{"compound": "MgCN2", "space_group": "R-3m", "system": "W substituting for Mg, 1 in 13", "method": "hybrid DFT (HSE06)", "theoretical largest energy gap near the Fermi level [eV]": 2.182, "theoretical ε(lowest unoccupied) − ε(highest occupied) [eV]": 0.829, "cell spin magnetic moment [Bohr magnetons]": 2, "max. atomic spin moment ms [Bohr magnetons]": 1.575}
{"compound": "Na2CaSnBr6", "space_group": "R3", "method": "DFT (r2SCAN)", "theoretical largest energy gap near the Fermi level [eV]": 3.766, "theoretical ε(lowest unoccupied) − ε(highest occupied) [eV]": 3.766}
{"compound": "Al3PAsSb", "space_group": "P3m1", "system": "Se at the As position (Se(As)) (site 1 of 2), 1/8 substitution", "method": "r2SCAN+D4", "theoretical largest energy gap near the Fermi level [eV]": 0.400, "theoretical ε(lowest unoccupied) − ε(highest occupied) [eV]": 0.000}
{"compound": "wurtzite-stannite Cu2CdSiSe4", "system": "Au at the Cd position (Au(Cd)), 1/4 substitution", "method": "DFT-LDA", "theoretical largest energy gap near the Fermi level [eV]": 0.289, "theoretical ε(lowest unoccupied) − ε(highest occupied) [eV]": 0.000}
{"compound": "BaRh2F12", "space_group": "P-1", "system": "Cl at the F position (Cl(F)) (site 2 of 6), 1/24 substitution", "method": "HSE06+D3(BJ)", "theoretical largest energy gap near the Fermi level [eV]": 1.513, "theoretical ε(lowest unoccupied) − ε(highest occupied) [eV]": 1.119, "cell spin magnetic moment [Bohr magnetons]": 8, "max. atomic spin moment ms [Bohr magnetons]": 1.149}
{"compound": "SbSeCl", "system": "Br substituting for Cl in a sheet, 1 in 12", "method": "HISS+SOC", "theoretical largest energy gap near the Fermi level [eV]": 2.027, "theoretical ε(lowest unoccupied) − ε(highest occupied) [eV]": 2.027}
{"compound": "CdZn6Te7", "space_group": "R3m", "system": "neutral missing Zn atom (V(Zn)) (site 5 of 6), simulation box of 42 atoms", "method": "hybrid DFT (HSE06)", "remark": "doubtful: the run may have ended in a false, metastable or unconverged electronic or spin state", "theoretical largest energy gap near the Fermi level [eV]": 1.784, "theoretical ε(lowest unoccupied) − ε(highest occupied) [eV]": 0.000}
{"compound": "Ag3VTe4", "space_group": "P-43m", "system": "Na substituting for Ag, 1 in 12", "method": "hybrid DFT (HSE06)", "theoretical largest energy gap near the Fermi level [eV]": 1.305, "theoretical ε(lowest unoccupied) − ε(highest occupied) [eV]": 1.305}
{"compound": "gamma-InSe", "space_group": "R3m", "system": "Ti substituting for Se (site 1 of 2), 1 in 14", "experimental value": "undoped InSe (γ, R3m): band gap 1.25 eV (single crystal, 298 K, PL peak energy, exfoliated multilayer flake about 20 nm thick, photoluminescence)", "method": "rVV10", "theoretical largest energy gap near the Fermi level [eV]": 0.514, "theoretical ε(lowest unoccupied) − ε(highest occupied) [eV]": 0.514}
{"compound": "Mg2Zn2S3Te", "space_group": "P3m1", "method": "hybrid DFT (HSE06)", "theoretical largest energy gap near the Fermi level [eV]": 1.135, "theoretical ε(lowest unoccupied) − ε(highest occupied) [eV]": 1.135}
{"compound": "ordered Sc0.2Al0.8N", "space_group": "Cm", "system": "C at the N position (C(N)) (site 4 of 5), 1/15 substitution", "experimental value": "Sc0.2Al0.8N (alloy, P63mc): band gap 5.0 eV (film, absorption edge from spectroscopic ellipsometry)", "method": "hybrid DFT (HSE06)", "remark": "doubtful", "theoretical largest energy gap near the Fermi level [eV]": 2.157}
{"compound": "TaVO5", "space_group": "Pnma", "method": "hybrid DFT (HSE06)", "theoretical largest energy gap near the Fermi level [eV]": 3.644, "theoretical ε(lowest unoccupied) − ε(highest occupied) [eV]": 3.644}
{"compound": "BeZn6S4Te3", "space_group": "Cm", "method": "M05-2X", "theoretical largest energy gap near the Fermi level [eV]": 4.295, "theoretical ε(lowest unoccupied) − ε(highest occupied) [eV]": 4.295}
{"compound": "johachidolite CaAlB3O7", "system": "Cd at the Al position (Cd(Al)), 1/4 substitution", "method": "hybrid DFT (HSE06)", "theoretical largest energy gap near the Fermi level [eV]": 5.457, "theoretical ε(lowest unoccupied) − ε(highest occupied) [eV]": 1.222, "cell spin magnetic moment [Bohr magnetons]": 1, "max. atomic spin moment ms [Bohr magnetons]": 0.221}
{"compound": "Ga5Al3PAs7", "space_group": "P1", "system": "Bi at the As position (Bi(As)) (site 6 of 7), 1/14 substitution", "method": "DFT-LDA", "theoretical largest energy gap near the Fermi level [eV]": 0.589, "theoretical ε(lowest unoccupied) − ε(highest occupied) [eV]": 0.589}
{"compound": "NiF4", "space_group": "P-1", "system": "Cl at the F position (Cl(F)) (3-fold site), 1/28 substitution", "method": "HSE12", "theoretical largest energy gap near the Fermi level [eV]": 5.937, "theoretical ε(lowest unoccupied) − ε(highest occupied) [eV]": 5.937, "cell spin magnetic moment [Bohr magnetons]": 14, "max. atomic spin moment ms [Bohr magnetons]": 1.810}